First-principles data

compound, space group, case, functional, remark, result, measured
SrTa4O11, P6322, "P substituting for O (site 2 of 3), 1 in 22", DFT-PBEsol, doubtful, computed width of the largest electronic gap close to EF 1.107 eV, -
Cd2SnO4, Pbam, -, DD-r²SCANH, -, computed width of the largest electronic gap close to EF 2.850 eV; computed energy gap between occupied and unoccupied states 2.850 eV, -
Fe₃Li₄NbO₁₂, "P2, monoclinic", "point defect Ru_Fe (site 2 of 3), 1 of 6 replaced", HSEsol, not the ground state, computed width of the largest electronic gap close to EF 1.115 eV; computed energy gap between occupied and unoccupied states 1.115 eV; total spin moment ms of the cell 18 μB; largest atomic spin magnetic moment 2.702 μB, -
Hf2SSe3, P2/m, "As substituting for S, 1 in 4", HSE06+D3(BJ), -, computed width of the largest electronic gap close to EF 0.369 eV; computed energy gap between occupied and unoccupied states 0.000 eV, "undoped Hf2SSe3 (alloy, P-3m1): band gap = 1.35 eV (300 K, optical absorption edge)"
Cd₈SeTe₇, "R3m, rhombohedral", "point defect Cl_Te (site 5 of 7), Cl doping level: 3.57%", DFT-PBEsol, -, computed width of the largest electronic gap close to EF 0.297 eV; computed energy gap between occupied and unoccupied states 0.000 eV, -
SrTl2SnCl6, R3, -, DFT-HSE06, -, computed width of the largest electronic gap close to EF 4.305 eV; computed energy gap between occupied and unoccupied states 4.305 eV, -
B₂Ba₄N₄O, "Cmce, orthorhombic", "point defect Sr_Ba (10-fold site), 1 of 16 replaced", DFT-r2SCAN, -, computed width of the largest electronic gap close to EF 3.231 eV; computed energy gap between occupied and unoccupied states 3.231 eV, -
Al₂CaO₄, "P2₁/m, monoclinic", "point defect Mn_Ca, 1 of 4 replaced", DFT-HSE06, -, computed width of the largest electronic gap close to EF 6.001 eV; computed energy gap between occupied and unoccupied states 6.001 eV; total spin moment ms of the cell 5 μB; largest atomic spin magnetic moment 4.499 μB, -
CdMg₂S₂Se, "Cmc2₁, orthorhombic", -, r²SCANh, -, computed width of the largest electronic gap close to EF 3.536 eV; computed energy gap between occupied and unoccupied states 3.536 eV, -
macedonite (O₃PbTi), -, "point defect As_Ti, 1 of 8 replaced", B3LYP, doubtful: it relaxed to a cell whose proportions differ from the given one's by over 8%, computed width of the largest electronic gap close to EF 1.743 eV; computed energy gap between occupied and unoccupied states 1.743 eV; total spin moment ms of the cell 1 μB; largest atomic spin magnetic moment 0.153 μB, -
InNbO4, P2/c, "Bi substituting for In, 1 in 4", r²SCAN50, -, computed width of the largest electronic gap close to EF 6.640 eV; computed energy gap between occupied and unoccupied states 6.640 eV, -
AsGa₂P, "Pmc2₁, orthorhombic", "point defect Al_Ga (site 4 of 4), Al doping level: 12.5%", TM, -, computed width of the largest electronic gap close to EF 1.350 eV; computed energy gap between occupied and unoccupied states 1.350 eV, "undoped GaP0.5As0.5 (alloy, F-43m): band gap = 2.05 eV"
Cu3N, Pm-3m, -, PBE0, -, computed width of the largest electronic gap close to EF 1.626 eV; computed energy gap between occupied and unoccupied states 1.626 eV, "optical gap = 1.92 eV (anti-ReO3, UV-vis absorption)"
Cd₄MgS₅, "I4̄m2, tetragonal", "point defect Cdᵢ⁰, simulation box of 30 atoms", DFT-r2SCAN, -, computed width of the largest electronic gap close to EF 0.987 eV; computed energy gap between occupied and unoccupied states 0.000 eV, -
Ba₆S₅Te, "C2/m, monoclinic", "point defect Vac_Ba⁰ (site 2 of 2), simulation box of 36 atoms", HSEsol, -, computed width of the largest electronic gap close to EF 2.256 eV; total spin moment ms of the cell 2 μB; largest atomic spin magnetic moment 0.631 μB, -
Bi₂In₂Sb₂Te₉, -, "point defect Sn_Bi in a sheet, 1 of 4 replaced", TASK, -, computed width of the largest electronic gap close to EF 0.484 eV; computed energy gap between occupied and unoccupied states 0.000 eV, -
Hg₂Se₅Zn₃, "Cm, monoclinic", "point defect Zn_Hg⁰, simulation box of 30 atoms", B3LYP+SOC, -, computed width of the largest electronic gap close to EF 1.354 eV; computed energy gap between occupied and unoccupied states 1.354 eV, -
CuGaO₄Si, "I2₁2₁2₁, orthorhombic", "point defect Al_Si, 1 of 4 replaced", sX-LDA, doubtful, computed width of the largest electronic gap close to EF 2.169 eV, -
BrCl₃W, "Immm, orthorhombic", "point defect Cl_Br⁰, simulation box of 30 atoms", B3PW91, doubtful, computed width of the largest electronic gap close to EF 1.480 eV, -
delafossite ScAgO2, R-3m, "S substituting for O, 1 in 26", HSEsol, -, computed width of the largest electronic gap close to EF 3.534 eV; computed energy gap between occupied and unoccupied states 3.534 eV, "undoped ScAgO2 (R-3m): optical gap = 3.8 eV (powder, diffuse reflectance)"
K2NaBP2, C2/m, "Rb substituting for K (6-fold site), 1 in 12", r²SCANh, -, computed width of the largest electronic gap close to EF 2.640 eV; computed energy gap between occupied and unoccupied states 2.640 eV, -
Al₃As₄In₄Sb₃, "R3m, rhombohedral", -, HISS, -, computed width of the largest electronic gap close to EF 0.292 eV; computed energy gap between occupied and unoccupied states 0.292 eV, -
CdIn₂O₄, "I4₁/amd, tetragonal", -, r²SCANh, -, computed width of the largest electronic gap close to EF 2.364 eV; computed energy gap between occupied and unoccupied states 2.364 eV, -
Ba₂IKO₆, "R3̄, rhombohedral", "point defect Cs_K, 1 of 4 replaced", DFT-r2SCAN, -, computed width of the largest electronic gap close to EF 3.417 eV; computed energy gap between occupied and unoccupied states 3.417 eV, -